Within PBEsol, MnRh2Al [P4/mmm] is found to have a net magnetic moment of 1.02 μB/atom.

Within LDA+U, C14H12CoN2O10 [P-1] (at 8 GPa) is found to have a net magnetic moment of 0.00 μB/atom.

Within r2SCAN-L, CoMnSe₂ [P-4m2] (remark: doubtful) is found to have a net magnetic moment of 0.50 μB/atom.

Within PBEsol, NiGd₂PbO₅ [Immm] is found to have a net magnetic moment of 1.69 μB/atom.

VRb₂F₄ [I4/mmm] (parallel spin configuration) was studied in r²SCAN, where its net magnetic moment equals 0.43 μB/atom.

GdSBr [P4/nmm] was studied in B3PW91, where its net magnetic moment equals 2.33 μB/atom.

Zr2IrCo [R-3m] (+0.75% shear strain between [110] and [001]) was studied in HSE06, where its net magnetic moment equals 0.00 μB/atom.

Li4FeN2 [Immm] was studied in HSE06 (remark: doubtful: the run may have ended in a false, metastable or unconverged electronic or spin state), where its net magnetic moment equals 0.45 μB/atom.

Within r2SCANh, AlRuCrHf [F-43m] (ε_biax = +0.8% in the (111) plane) is found to have a net magnetic moment of 0.75 μB/atom.

BaVO2H [P4/mmm] was studied in sX-LDA, where its net magnetic moment equals 0.40 μB/atom.

Within MS-PBEl, L21 Co₂MnSi (ε_biax = +1% in the (111) plane) is found to have a net magnetic moment of 1.25 μB/atom. In experiments on unstrained Co2MnSi (L2_1 full Heusler, Fm-3m), the saturation moment per atom is 1.248 μB (100 K, SQUID magnetometry).

Pd₄Ni₃Co [R3m] (in the unit cell of CoNi₃Cu₄) was studied in PBEsol, where its net magnetic moment equals 0.59 μB/atom.

PtCuF₆ [P-1] was studied in PBEsol, where its net magnetic moment equals 0.12 μB/atom.

Within AM05+SOC, Ga₂NiCo₂IrFe₂ [P-4m2] is found to have a net magnetic moment of 1.06 μB/atom.

HoY2O4I [P4/mmm] (on the lattice of HoBi2O4I) was studied in PBEsol+SOC, where its net magnetic moment equals 0.48 μB/atom.

Within HSE06, CrRaF₆ [R-3m] (in the unit cell of RaMoF₆) is found to have a net magnetic moment of 0.25 μB/atom.

Within PBEsol+SOC, Fe2Co2Ga [R-3m] is found to have a net magnetic moment of 1.49 μB/atom.

Ga₃Co₂Fe [P4/mmm] (ε_biax = +2% in the (001) plane) was studied in MVS (remark: doubtful: the cells may be in different spin or electronic states, so their differences needn't come from the stated change), where its net magnetic moment equals 0.50 μB/atom.

Co₃LiC [Pm-3m] was studied in LDA, where its net magnetic moment equals 0.39 μB/atom.

PuSbTe [P4/nmm] was studied in PBEsol, where its net magnetic moment equals 1.63 μB/atom.

Within HSE06, Pt₃Pd₃V₂ [Pmmm] (in the unit cell of Nb₂Pd₃Pt₃) is found to have a net magnetic moment of 0.37 μB/atom.

Within PBEsol, GaMnSm [P4/nmm] is found to have a net magnetic moment of 2.93 μB/atom.

Rh₂PuSi₂ [I4/mmm] (under biaxial strain of +3% in the (100) plane, other dimensions fixed) was studied in PBEsol (remark: not the ground state), where its net magnetic moment equals 1.08 μB/atom.

Pt₄UB [P6/mmm] (ε_biax = +1% in the (11-20) plane) was studied in HISS (remark: doubtful: the cells may be in different spin or electronic states, so their differences needn't come from the stated change), where its net magnetic moment equals 0.34 μB/atom.

Within HSE06, FeNa₂GeS₄ [C2] (parallel spin configuration) is found to have a net magnetic moment of 0.50 μB/atom.

Within HSEsol, Sn₅CoU [P4/mmm] is found to have a net magnetic moment of 0.51 μB/atom.

MnSiN₂ [P6₃/mmc] was studied in PBEsol (remark: not the ground state), where its net magnetic moment equals 0.63 μB/atom.

CoV [Pm-3m] (uniaxially strained by +3% along [111], zero transverse strain) was studied in r2SCAN+SOC, where its net magnetic moment equals 0.98 μB/atom.

Al₅Co₄Mn [P4/mmm] was studied in r²SCAN (remark: doubtful), where its net magnetic moment equals 0.17 μB/atom.

Within r²SCAN, NiCo₅Fe₂ [I4/mmm] (uniaxially strained by -3% along [001]) is found to have a net magnetic moment of 1.91 μB/atom.

Ga2CrTeO8 [Cmmm] (+2.4% biaxial strain in the (001) plane) was studied in LAK, where its net magnetic moment equals 0.17 μB/atom.

Fe₅Ge [Cmmm] was studied in WC, where its net magnetic moment equals 1.84 μB/atom.